Computed values

Eu (Im-3m) by B3LYP (remark: in its own antiferromagnetic order) => net spin moment 0.0 Bohr magnetons per atom
hexagonal magnesium diboride by r2SCAN+D3 => aggregate shear modulus 133 GPa, isotropic Young's modulus 311 GPa, polycrystalline Poisson's ratio ν 0.170, C11 459 GPa, C12 52.9 GPa, C13 35.1 GPa; vs measured: shear modulus = 115.6 GPa (polycrystal, 295 K, resonant ultrasound spectroscopy), Young's modulus = 272.5 GPa (ceramic, resonant ultrasound spectroscopy), Poisson's ratio = 0.183 (ceramic, resonant ultrasound spectroscopy)
Heusler SnNbNi2 by GGA-PBE => longitudinal elastic wave velocity 4.91 km s⁻¹, transverse sound speed cT 1.98 km s⁻¹, Debye temperature 259 K; vs measured: Debye temperature = 206 K (calorimetric, low-temperature specific heat)
B2 CuSc (No. 221) by LDA => unit-cell edge length a 3.166 Å; vs measured: a = 3.256 Å (CsCl type, 298 K)
AlNb2C MAX phase by HSE06+D3 => aggregate shear modulus 134 GPa, isotropic Young's modulus 330 GPa, polycrystalline Poisson's ratio ν 0.234, C11 356 GPa, C12 124 GPa, C13 137 GPa; vs measured: shear modulus = 117 GPa (polycrystal, ultrasonic speeds of sound), Young's modulus = 286 GPa (polycrystal, ultrasonic speeds of sound), Poisson's ratio = 0.21
GdC2 (I4/mmm) by MACE-MPA-0 (a learned potential that was trained on PBE), at its own relaxed structure and not DFT's => ΔEf -0.2 eV/atom; vs measured: formation enthalpy = -101.2 kJ/mol (298 K, solid-state galvanic cell)
monoclinic GaBa2Se4 (No. 14), on the r2SCAN+rVV10 structure by HSE06 with spin-orbit coupling => computed Eg 1.9 eV; vs measured: band gap = 1.63 eV (UV/vis/NIR diffuse reflectance)
Os2RbO6 β-pyrochlore by BEEF-vdW => m_spin(Os) 0.00 μ_B
cotunnite-type strontium hydride by revPBE => V/N 15 Å³/atom; vs measured: volume = 14.93 Å³/atom (293 K, diffraction)
2-manganese tetraphosphide, on the r2SCAN structure by r2SCAN with its own U and V => computed Eg 1.3 eV; vs measured: MnP4 (monoclinic 8-layer (8L), C2/c): band gap = 0.28 eV (single crystal, thermal gap, twice the resistivity activation energy, resistivity vs temperature)
monoclinic manganese tungstate (No. 13) by rev-vdW-DF2 (remark: in its own antiferromagnetic order) => net spin moment 0.0 Bohr magnetons per atom
tetragonal cerium tetraboride (No. 127) by SCAN => unit-cell edge length a 7.154 Å, cell length c 4.065 Å; vs measured: a = 7.208, c = 4.091 Å
monoclinic nickel tungstate by GGA-PBEsol (remark: the highest polar mode's) => Γ-point TO mode frequency 808 cm-1
chalcopyrite zinc tin phosphide by optB86b-vdW => unit-cell edge length a 5.663 Å, cell length c 11.364 Å; vs measured: a = 5.65, c = 11.3 Å
bismoclite (bismuth chloride oxide) by B3LYP (remark: it relaxed far from the starting structure) => ΔEf -1.2 eV/atom; vs measured: formation enthalpy = -87.3 kcal/mol, or -1.26 eV/atom (298 K)
orthorhombic Cu2Y (No. 74) by PBE+D3 => ΔEf -0.2 eV/atom